Simulation summary

Zr₄TiHfN₆ (#156)
functional: r²SCAN
density: 8.075 g/cm³
mean distance to the nearest neighbour: 2.250 Å
lattice constant a: 3.199 Å
lattice constant c: 15.67 Å
mean distance from the Hf site to its 6 nearest neighbours: 2.239 Å

CuAl₂SeTe₃ (#1)
functional: MACE-MPA-0 (machine-learned potential)
volume: 29.1 Å³ per atom

Na₂Li₂SnO₄ (#12)
functional: r2SCAN+D3(BJ)-ATM
mean electron mass: 0.40 electron masses

Zn₃CdBi₂P₂N₈ (#1), keeping the Zn₃CdIn₂P₂N₈ lattice
functional: r²SCAN
remark: without LO-TO splitting
top optical phonon: 958 cm⁻¹

BaSr₂FeO₅ (#71)
functional: GGA-PBEsol
remark: doubtful: the k-mesh, or the interpolation on it, may be too coarse
net moment: 0.31 μB per atom

Mo₂CSi (#194)
functional: HSE12
remark: without LO-TO splitting
top optical phonon: 623 cm⁻¹

CsInRuH₆ (#149)
functional: r²SCAN
mean electron mass: 1.19 electron masses

Hf₂ZrTiO₈ (#35), biaxially strained by +1.2% in the (001) plane
functional: r²SCAN
longest distance from Hf to its first shell of neighbours: 2.120 Å
strain normal to the (001) plane: -0.726 %

ZrVNbN₃ (#156)
functional: MACE-MPA-0 (machine-learned potential)
remark: without LO-TO splitting
top optical phonon: 493 cm⁻¹

GeC (R-3m), -1% biaxial strain in the (0001) plane
functional: PET-OMat-S (machine-learned potential)
mean lattice thermal conductivity at 300 K: 157.2 W/(m K)
lattice thermal conductivity across the c axis at 300 K: 174.1 W/(m K)
lattice thermal conductivity along the c axis at 300 K: 123.3 W/(m K)
mean lattice thermal conductivity at 300 K with a single isotope of each element: 254.5 W/(m K)

In₂PAs (#160)
functional: PET-OMat-S (machine-learned potential)
remark: without LO-TO splitting
top optical phonon: 304 cm⁻¹

ScTiAuGa (#99), keeping the ScTiIrGa lattice
functional: r²SCAN
resistivity from phonons at 300 K (in the basal plane): 36.65 μΩ cm
resistivity from phonons at 300 K (along c): 55.97 μΩ cm
electron-phonon coupling constant λ: 0.473
electrons' mean free path at 300 K: 3.390 nm

KLiPdCl₆ (#149), -2.4% biaxial strain parallel to (11-20), zero out-of-plane strain
functional: DD-RSH-CAM
calculated band gap: 4.08 eV

SnPb2SiO8 (C2/m)
functional: LDA
remark: doubtful: it includes the strain energy of another functional's geometry
energy of formation: -1.82 eV per atom

MgScGe₂ (#123)
functional: r²SCAN
remark: doubtful
mean Fermi velocity: 7.138 10⁵ m/s

Cd2Hg4Se5S (Cm)
functional: GGA-PBEsol
shear modulus (Hill average): 14.33 GPa
Young's modulus (Hill average): 39.40 GPa
highest zone-centre vibration of the computed cell: 264.2 cm⁻¹
energy of mixing from CdHg2S3 and CdHg2Se3 in the Cmc21 structure: -0.629 meV/atom
Poisson's ratio (Hill average): 0.375
longitudinal speed of sound in a polycrystal: 3.159 km/s

GaAl₄N₅ (#87), [001] axis strained uniaxially by +1%
functional: AM05
calculated smallest direct gap: 3.701 eV

wurtzite aluminum phosphide, under 1 GPa
functional: HSE
calculated band gap: 2.70 eV
observed: AlP (F-43m) at ambient pressure: band gap 2.45 eV (300 K)

YRu₂Sb₂ (#139)
functional: HSE
bulk modulus: 136 GPa

CaIn₃ (#221)
functional: LDA
bulk modulus: 46 GPa

R-niobium pentoxide, [001] axis strained uniaxially by -1%
functional: PET-OMat-S (machine-learned potential)
lowest optical phonon at the zone centre (negative if imaginary): 115.2 cm⁻¹

In₂B₅N₄As₃ (#8)
functional: r²SCAN
mean distance from the B site to its first shell of neighbours: 1.576 Å

WSn₂ (#140)
functional: HSEsol+SOC
volume: 20.1 Å³ per atom

NbPtAl₂ (#123), [001] axis strained uniaxially by -1.5%
functional: HISS
lowest optical phonon at the zone centre (negative if imaginary): 104.4 cm⁻¹

Ga₇AlS₈ (#156), [11-20] axis strained uniaxially by +0.5%
functional: r2SCAN+D3(BJ)
remark: without LO-TO splitting
top optical phonon: 464 cm⁻¹

Cd₄ZnSe₅ (#119)
functional: HSE
calculated band gap: 1.61 eV

NbRh (#10)
functional: PET-OMat-S (machine-learned potential)
volume: 16.0 Å³ per atom
observed: NbRh (P4/mmm): volume 15.38 Å³/atom (diffraction)

Ti₂PdTe₃Se₃ (#146)
functional: r2SCAN+rVV10
volume: 24.9 Å³ per atom

CuTl₃P₂Te₂ (#115)
functional: r²SCAN
remark: without LO-TO splitting
top optical phonon: 271 cm⁻¹

TiSiC₂ (#115)
functional: PBEsol on HSE06 bands + SOC
remark: doubtful
hole mobility at 300 K (in the basal plane): 208.7 cm²/(V s)
hole mobility at 300 K (along c): 346.0 cm²/(V s)
hole mobility at 300 K (along the stress): 346.0 cm²/(V s)
hole mobility at 300 K (across the stress, on average): 208.7 cm²/(V s)

Al₃GaPAs₂Sb (#1)
functional: GFN1-xTB (tight binding)
bulk modulus: 65 GPa

Ag₂ZnIn (#119)
functional: r2SCAN+D3(BJ)
density of states within about 0.2 eV of the Fermi level: 0.287 states/eV per atom
mean Fermi velocity: 10.08 10⁵ m/s